1. MoPd8 [I4/mmm], +0.75% equibiaxial strain in (001): GGA-PBEsol volume 14.6 Å³/atom
2. Cs2KYBr6 [Fm-3m], +3.6% equibiaxial strain in (001): r2SCAN-L (remark: doubtful) hole mass (harmonic mean over directions) 2.273 m_e
3. Au7Pt [I4/mmm]: HISS volume 17.2 Å³/atom
4. Fe3Co2Al3 [R3m], at a pressure of 3 GPa: GGA-PBEsol magnetic moment 0.42 μB/atom
5. Ni2W2Si3Ge [P4mm]: N12-SX density of states within about 0.2 eV of the Fermi level 0.488 states/eV per atom
6. Sc4CoCu3 [P4/mmm]: GGA-PBEsol formation energy -0.28 eV/atom
7. CTe2 [Pbcn]: HSE06+D3 density 3.831 g/cm³, mean distance to the nearest neighbour 1.896 Å, lattice constant a 6.625 Å, lattice constant b 8.572 Å, lattice constant c 8.158 Å, mean distance from the Te site to its first shell of neighbours 1.896 Å
8. AuSnSb [C2]: GGA-PBEsol volume 27.4 Å³/atom
9. CsNa2Bi [R-3m]: GGA-PBEsol (remark: without LO-TO splitting) highest zone-center phonon 164 cm-1
10. CsRbNa2Cd2O4 [C2], -1.2% biaxial strain in the (001) plane: r²SCAN hole mass (harmonic mean over directions) 1.512 m_e, energy relative to the unstrained cell 1.362 meV/atom, mean in-plane stress, positive in tension -0.943 GPa
11. Li3LaAs2 [P-3m1]: HSE12 computed smallest direct gap 1.563 eV, hole mass (harmonic mean over directions) 0.373 m_e
12. Fe5Co2Ni [R3m], +3.6% equibiaxial strain in (0001): PET-OMat-S (machine-learned potential) energy relative to the unstrained cell 32.67 meV/atom, mean in-plane stress, positive in tension 12.13 GPa
13. ZrS (zirconium monosulfide) [P4/nmm], ε = +2% along [100], all other strain components zero: HSE12s density of states within about 0.2 eV of the Fermi level 0.522 states/eV per atom, mean Fermi velocity 5.521 10⁵ m/s
14. Co2B [I4/mcm]: r²SCAN transverse speed of sound in a polycrystal 4.018 km/s, elastic Debye temperature 651.6 K
15. Ce2Pd4CuGa3 [P-4m2]: r²SCAN (remark: doubtful) formation energy -0.74 eV/atom
16. NpFe2Si2 [I4/mmm], +4.5% biaxial strain in the (001) plane: r²SCAN (remark: doubtful: the cell isn't fully relaxed) volume 16.9 Å³/atom
17. C12H16CdN2O8 [C2/m], at 1.5 GPa: rVV10 volume 9.0 Å³/atom [observed: C12H16CdN2O8 (C2/m) at ambient pressure: volume = 9.86 Å³/atom (293 K, diffraction)]
18. Ca2SnO4 (calcium orthostannate) [I4/mmm], at a pressure of 16 GPa: HSE elastic constant C44 75.54 GPa, transverse speed of sound in a polycrystal 4.268 km/s, elastic Debye temperature 612.3 K
19. MnZnGa4O8 [F-43m], +2% equibiaxial strain in (111): HSE03 largest spin moment on one atom 4.534 μB
20. Ca2NiN2 [I4/mmm], applied [001]–[110] shear of +1.2%: HSE computed band gap 2.47 eV
21. Cd3SiO [Imma]: HSE computed band gap 0.00 eV
22. Nb6NiCu [Pm-3]: GGA-PBEsol Poisson's ratio (Hill average) 0.314, longitudinal speed of sound in a polycrystal 5.828 km/s, transverse speed of sound in a polycrystal 3.035 km/s, elastic Debye temperature 400.8 K
23. Mg4SnSe5 [R-3m]: r²SCAN hole mass (harmonic mean over directions) 0.678 m_e
24. In2AlN3 [P3m1], uniaxial strain ∥ [0001]: +0.5%: r²SCAN hole mass (harmonic mean over directions) 0.350 m_e
25. NbRuCo [P63/mmc]: HSE volume 13.4 Å³/atom
26. BiNS2F6 [Cmmm]: rev-vdW-DF2 (remark: doubtful: two programs disagree under rev-vdW-DF2) hole mass (harmonic mean over directions) 1.997 m_e
27. Mg5MnPt6 [Immm]: optB88-vdW (remark: not the ground state) magnetic moment 0.36 μB/atom
28. Sr3Ga2O6 [I4/mmm]: vdW-DF volume 14.7 Å³/atom
29. HfTi2C2 [P63/mmc]: GGA-PBEsol formation energy -0.76 eV/atom
30. VWMoSe6 [P3m1]: rVV10 lowest optical phonon at the zone centre (negative if imaginary) 18.96 cm⁻¹
31. Si2SbTe2Se [Pm]: rVV10 volume 28.4 Å³/atom
32. MgCo4Ga3 [P4/mmm]: HSE volume 11.7 Å³/atom